DFT results

Q: What does revTPSS give for Mg2InSbO6 (R3)?
A: The calculated lowest direct bandgap is 2.648 eV.

Q: What does EAM (force field) give for Al4Ni3Ag (P-4m2) (+0.8% [001] uniaxial strain)?
A: The cell volume per atom is 14.9 Å^3/atom.

Task: estimate the PET-OMat-S (machine-learned potential) result for PtNi (P2_13).
Answer: cell volume per atom 13.7 Å^3/atom

Task: estimate the r2SCAN meta-GGA result for YRh2GaSn (P4/nmm).
Answer: mean density of states in a window of roughly ±0.2 eV centred on EF 0.684 states/eV per atom

Task: estimate the DFT-LDA result for CaCoSn2 (P4/nmm) (under an applied pressure of 6 GPa).
Answer: cell volume per atom 19.6 Å^3/atom

Task: estimate the r2SCAN meta-GGA result for CaLiBi (P6_3/mmc).
Answer: E_form -0.94 eV atom⁻¹

Task: estimate the r2SCAN meta-GGA result for Hg3Cu7 (C2/m).
Answer: mean density of states in a window of roughly ±0.2 eV centred on EF 0.265 states/eV per atom

Task: estimate the PBEsol+SOC result for YRu2Li3 (P6/mmm).
Answer: mean density of states in a window of roughly ±0.2 eV centred on EF 0.773 states/eV per atom, maximum local spin moment 0.343 μB and maximum on-site orbital magnetic moment (absolute value) 0.008 μB

Task: estimate the HSE06 hybrid DFT result for CuZnHgBSe4 (I-4) (+1% uniaxial strain along [100]).
Answer: calculated lowest direct bandgap 1.271 eV and harmonic mean of the directional hole effective masses 0.299 mₑ

Q: What does DFT (PBEsol) give for ZnHfO3 (R-3) (at 6 GPa)?
A: The average electron effective mass is 0.39 mₑ.

Q: What does r2SCAN meta-GGA give for Mn2IrO4 (Imma) (Imma order with 62% unlike pairs) (remark: not the ground state)?
A: The mean density of states in a window of roughly ±0.4 eV centred on EF is 0.415 states/eV per atom, the spin polarization near the Fermi level is 42.35 %, the maximum local spin moment is 4.251 μB and the energy per atom referenced to the Cmmm atomic arrangement is 182.6 meV atom⁻¹.

Task: estimate the r2SCAN meta-GGA result for Al6BAs7 (R3m) (+2.25% isotropic strain within the (0001) plane).
Answer: average electron effective mass 0.10 mₑ

Q: What does DFT (PBEsol) give for Ga6AlInAs7Sb (Cm) (-0.5% [001] uniaxial strain)?
A: The cell volume per atom is 24.2 Å^3/atom.

In experiments on unstrained YC2 (I4/mmm), a = 3.664, c = 6.169 Å (diffraction). In experiments on unstrained YC2 (tetragonal, I4/mmm), the density is 4.53 g/cm³ (theoretical).
Task: estimate the r2SCAN meta-GGA result for tetragonal YC2 (I4/mmm) (+1% [110] uniaxial strain).
Answer: lattice parameter a 3.690 Å, c-axis lattice parameter 6.183 Å, density ρ 4.456 g/cm3, mean nearest-neighbour distance 1.677 Å, distance from yttrium to the closest atom in its first coordination shell 2.445 Å and d_max from Y to its first coordination shell 2.704 Å

Q: What does HSE06+D3 give for C16H2Br2F10N4 (P-1)?
A: The calculated lowest direct bandgap is 2.971 eV and the harmonic mean of the directional hole effective masses is 3.493 mₑ.

Task: estimate the HSE06 hybrid DFT result for UAg2Si2 (I4/mmm) (remark: doubtful: it includes the strain energy of another functional's geometry).
Answer: E_form -0.32 eV atom⁻¹